DFT results

crystal & space group & case & functional & result & measured \\
\hline
AgHg2GaS4 & No. 121 & +1% biaxial strain in the (001) plane & HISS+SOC & calculated minimum direct band gap 1.701 eV; strain energy 0.890 meV atom⁻¹; mean in-plane stress σ∥ (positive = tensile) 0.599 GPa & - \\
chalcopyrite zinc silicon nitride & - & +3% biaxial strain in the (110) plane & r2SCAN & calculated minimum direct band gap 3.593 eV & - \\
Mg3ZnO4 & I-42m & - & B3PW91 & calculated minimum direct band gap 4.776 eV & - \\
chalcopyrite zinc tin arsenide & - & - & evGW@r²SCAN & calculated minimum direct band gap 0.668 eV & band gap = 0.7 eV (polycrystal, thermal gap from Arrhenius slope of high-temperature conductivity) \\
BaCa2S3 & P-3m1 & on the lattice of BaSr2S3 & LDA & calculated minimum direct band gap 2.510 eV & - \\
N2SeS2O2 & C2/c & at 1 GPa & HSE06+D3(BJ) & calculated minimum direct band gap 2.401 eV & - \\
NaLiAu2Pb2Te4 & No. 3 & -1% uniaxial strain along [100] & WC & calculated minimum direct band gap 1.302 eV & - \\
Sc3InN4 & No. 221 & -3% uniaxial strain along [111] & mBJ & calculated minimum direct band gap 1.502 eV & - \\
NbCoSi & No. 216 & +1.5% uniaxial strain along [111] & HSE06 & calculated minimum direct band gap 1.832 eV & - \\
In2P2S2Te5Se & No. 1 & - & mTASK & calculated minimum direct band gap 1.678 eV & - \\
cristobalite-type aluminum orthophosphate & No. 82 & -3% biaxial strain in the (001) plane & HSE06 & calculated minimum direct band gap 7.694 eV; strain energy 4.051 meV atom⁻¹; mean in-plane stress σ∥ (positive = tensile) -1.115 GPa & - \\
niobia (Nb2O5) & No. 43 & - & PBEsol & calculated minimum direct band gap 4.056 eV & Nb2O5 (orthorhombic, Pbam): band gap = 3.5 eV \\
BaAu2SnSe4 & I222 & - & r²SCAN0 & calculated minimum direct band gap 2.393 eV & - \\
strontium carbonate (SrCO3) & No. 160 & +1.5% uniaxial strain along [0001], other dimensions held & r2SCAN & calculated minimum direct band gap 5.238 eV & - \\
BaGa2B2O7 & R32 & - & HSE06 & calculated minimum direct band gap 5.768 eV & - \\
Mg2CdZn2S5 & No. 119 & - & HISS & calculated minimum direct band gap 3.938 eV & - \\
InAl2GaAs2Sb2 & No. 6 & - & HSE06 & calculated minimum direct band gap 0.697 eV & - \\
lithium aluminum selenide (LiAlSe2) & No. 140 & - & DD-r²SCANH & calculated minimum direct band gap 4.180 eV & LiAlSe2 (Pna21): band gap = 3.6 eV (powder, optical band gap) \\
Hf4Pt3NiGe4 & No. 160 & - & r²SCAN0 & calculated minimum direct band gap 2.559 eV & - \\
Zn2In3GaO8 & No. 166 & - & HISS & calculated minimum direct band gap 4.140 eV & - \\
sodium iodate (NaIO3) & No. 160 & - & HSE06 & calculated minimum direct band gap 3.434 eV & - \\
cubic aluminium phosphide & - & -2.4% biaxial strain in the (111) plane & MGGAC & calculated minimum direct band gap 4.274 eV & unstrained AlP (zincblende, F-43m): smallest direct gap = 3.63 eV (at zone centre, extrapolated to 0 K) \\
ScGaN2 & No. 8 & +2% uniaxial strain along [010], other dimensions held & DD-r²SCANH & calculated minimum direct band gap 3.212 eV & - \\
Ga7NP6 & I-4m2 & - & DD-r²SCANH & calculated minimum direct band gap 1.739 eV & - \\